Simulation summary

CdSnSb2 [R3m] by PBE => elastic constant C13 19.90 GPa, elastic constant C33 55.28 GPa, elastic constant C44 11.65 GPa
Hf2ZrNbO8 [Amm2], +3% shear strain between [001] and [010] by r²SCAN (remark: doubtful) => density of states within about 0.4 eV of the Fermi level 0.301 states/eV per atom
Ti2PdPt [Pmm2] by MACE-MPA-0 (machine-learned potential) => bulk modulus 168 GPa
Mo$_{3}$C$_{2}$Si [P6$_{3}$/mmc, No. 194] by LDA => density of states within about 0.4 eV of the Fermi level 0.659 states/eV per atom
MoSeTe [R3m, No. 160], (0001) in-plane biaxial strain of +1.2% by HSE06@PBE => calculated band gap 0.9 eV
TiF$_{2}$Br$_{2}$ [Cmmm, No. 65], (010) in-plane biaxial strain of -0.8% by optB88-vdW => volume 24 Å³/atom
beta-Si$_{3}$N$_{4}$ by RPBE => mean electronic relative permittivity 4.223 [lab value: electronic permittivity 4]
AuGaSbCl [R3m, No. 160], under 1.5 GPa pressure by PBEsol => volume 23 Å³/atom
GaBNP [P-6m2, No. 187], (0001) in-plane biaxial strain of -2.4% by RPBE+D3 => energy relative to the unstrained cell 35.14 meV/atom, mean in-plane stress, positive in tension -15.82 GPa
TeSe [P4/mmm, No. 123], -2.25% [110] uniaxial strain, lateral dimensions fixed by PBEsol => density of states within about 0.2 eV of the Fermi level 0.518 states/eV per atom, mean Fermi velocity 14.44 10⁵ m/s
Pb2ZrTiO6 [Pmm2], +2.4% biaxial strain in the (010) plane by AM05+U => hole mass (harmonic mean over directions) 0.552 m_e, energy relative to the unstrained cell 8.480 meV/atom, mean in-plane stress, positive in tension 4.094 GPa
ordered Ga$_{0.25}$In$_{0.75}$N [P-43m, No. 215] by PBE => density 6.538 g/cm³, mean distance to the nearest neighbour 2.068 Å, lattice constant a 4.925 Å, mean distance from the In site to its 4 nearest neighbours 2.180 Å
CdZn2Te3 [Cm], Cm order with 44% unlike pairs by PBEsol => hole mass (harmonic mean over directions) 0.175 m_e
NaAgSe [P4/nmm, No. 129], +1.5% (001) biaxial strain, out-of-plane dimension fixed by LDA => lowest optical phonon at the zone centre (negative if imaginary) 55.96 cm⁻¹
CdAu2Sn [F-43m] by PET-OMat-S (machine-learned potential) => lowest optical phonon at the zone centre (negative if imaginary) 48.13 cm⁻¹
rock salt ZnO by HSE06 => calculated band gap 2.7 eV [lab value: ZnO (P63mc): band gap 3.2 eV (300 K)]
YSiGeNbS8 [I-4m2], -2% biaxial strain in the (001) plane by MACE-MPA-0 (machine-learned potential) => volume 22 Å³/atom
Mg2ZnO3 [Immm], +4.5% biaxial strain in the (001) plane, other dimensions held by PBEsol (remark: without LO-TO splitting) => highest zone-center phonon 447 cm-1
MnS$_{2}$ [Fd-3m, No. 227], AFM, alternating (001) planes by r²SCAN+rVV10 => magnetic moment 0.0 μB/atom
ordered Mg$_{0.2}$Zn$_{0.8}$O [Imm2, No. 44], -1.2% uniaxial deformation along [010] by r²SCAN => volume 12 Å³/atom
ordered Sn$_{0.2}$Si$_{0.3}$Ge$_{0.5}$ [Imm2, No. 44], (001) in-plane biaxial strain of +2% by GFN1-xTB (tight binding) => energy relative to the unstrained cell 5.794 meV/atom, mean in-plane stress, positive in tension 1.827 GPa
Rb2Mn3HfF12 [R-3m] by PBE+U => largest spin moment on one atom 4.670 μB
V$_{2}$C [P-3m1, No. 164] by LDA => volume 10 Å³/atom [lab value: V2C (Pbcn): volume 10.99 Å³/atom (diffraction)]
NbCu$_{5}$ [P6$_{3}$22, No. 182] by PET-MAD-S 1.6 (machine-learned potential) => formation energy 0.1 eV/atom